Simulation summary

## Cr5Te8 [C2/m], +2% biaxial strain in the (001) plane, other dimensions held
DFT-LDA results
magnetic moment per atom: 0.64 Bohr magnetons per atom
lab value: unstrained CrTe1.6 (alloy, C2/m): saturation moment per atom 0.9231 μB (saturation magnetization)

## wurtzite InAs [P63mc]
PBE+D3(BJ) results
remark: doubtful
Voigt–Reuss–Hill shear modulus: 23.07 GPa
Hill Young's modulus E$_H$: 60.53 GPa
elastic stiffness constant C$_{11}$: 85.98 GPa
elastic stiffness constant C$_{12}$: 43.93 GPa
elastic stiffness constant C$_{13}$: 29.28 GPa
elastic stiffness constant C$_{33}$: 106.3 GPa
lab value: InAs (F-43m): shear modulus 30.5 GPa (isotropic average), Young's modulus 76 GPa (polycrystal)

## anti-CdCl2-type Cs2O [R-3m], at 4 GPa
GGA-PBEsol results
volume: 26.8 Å3/atom
lab value: Cs2O (R-3m) at ambient pressure: volume 33.10 Å³/atom (diffraction)

## hexagonal Co6 Ge1 Si1 Ta1 [P$\bar{6}$, No. 174], ferromagnetic
GGA-PBE results
magnetic moment per atom: 0.34 Bohr magnetons per atom

## cubic F2 Sn1 [Fm$\bar{3}$m, No. 225]
GW (G0W0 from PBE) results
theoretical bandgap: 4.79 eV

## trigonal N4 Sn3 [P31c, No. 159]
PET-OMat-S (machine-learned potential) results
elastic stiffness constant C$_{44}$: 45.71 GPa

## monoclinic Co2 Ir1 Pt1 Si4 [Pm, No. 6], constrained to the Co$_2$PtNiSi$_4$ lattice
GGA-PBEsol results
mean density of states in a window of roughly ±0.2 eV centred on E$_F$: 0.342 states/eV per atom

## trigonal Hf1 O8 Ti3 [P3m1, No. 156]
RPBE results
remark: doubtful: it includes the strain energy of another functional's geometry
E$_f$: -2.97 eV per atom

## rhombohedral Li3 Zn2 [R$\bar{3}$m, No. 166]
r²SCAN results
volume: 14.8 Å3/atom

## gray Se
MACE-MPA-0+D3(BJ) (machine-learned potential) results
remark: without LO-TO splitting
maximum zone-center phonon frequency (no LO-TO splitting): 205 cm⁻¹
lab value: highest zone-centre phonon 237 cm⁻¹ (trigonal selenium, single crystal, A1, Raman)

## CsNaOs4O12 [I-4m2]
GGA-PBEsol results
mean density of states in a window of roughly ±0.4 eV centred on E$_F$: 0.536 states/eV per atom

## In2O [Pn-3m]
GGA-PBEsol results
mean density of states in a window of roughly ±0.2 eV centred on E$_F$: 0.547 states/eV per atom